Simulation summary

SbNS (P21/c) by HSE06+D3(BJ) → calculated band gap 1.77 eV
double perovskite NbO6ScSr2 (P21/c) by r2SCAN meta-GGA → volume 13.1 Å³ per atom
SSn (I4/m) by DFT (PBEsol) → volume 28.6 Å³ per atom [expt.: SSn (Pnma): volume 24.54 Å³/atom (diffraction)]
Ba2Ca2SbBiS (I4mm) by DFT-LDA → mean electron effective mass 0.15 electron masses
BaGeIr (P213) by vdW-DF2 (remark: doubtful: it includes the strain energy of another functional's geometry) → formation energy -0.64 eV per atom
KAgC2 (P4/mmm), neutral K interstitial, 32-atom cell, from the pure elements by HSE06 hybrid DFT (remark: doubtful: it includes the strain energy of another functional's geometry) → formation energy 0.51 eV
beta-Mg2Si, Pb dopant on a Mg site, 1 of 16 replaced by SCAN+rVV10 → substitution energy 1.46 eV
AsFrK2(110) (Fm-3m), 5.9 Å thick by HISS → calculated band gap 0.40 eV
LaRuZn, (10-10) film, about 12 Å thick (on the ordered crystal's own axes) by DFT (PBEsol) → density of states within about 0.2 eV of the Fermi level 0.574 states/eV per atom
Al3InTe4 (P63mc), Si dopant on an Al site (site 2 of 3), 1 of 18 replaced by MS1 (remark: doubtful: the moment doesn't fit the electron count, so bands are partly filled on this k-mesh) → calculated widest gap near the Fermi level 0.749 eV, calculated gap between filled and empty levels 0.000 eV
BaGaGeH (P3m1), (11-20) surface, 10.8 Å film by r2SCAN meta-GGA → ionization potential 3.60 eV
D022 VPd3 (I4/mmm), Li substituting for Pd (site 2 of 2), 1 in 24 by HSE06 hybrid DFT (remark: doubtful) → net spin moment of the cell 18.48 μB
AgCo2Sn4(10-11) (R-3m), 3.6 Å thick by DFT (PBEsol) (remark: doubtful) → density of states within about 0.2 eV of the Fermi level 0.867 states/eV per atom
HfS2Se2Sn (C2), As dopant on a S site (3-fold site), 1 of 8 replaced by DFT (PBEsol) → calculated gap between filled and empty levels 0.000 eV
Al2AsCuSe2 (F222) by vdW-DF-C09 → mean electron effective mass 0.14 electron masses
GeMg4N8SiTi2 (Pm) by MN15-L → hole mass (harmonic mean over directions) 1.569 m_e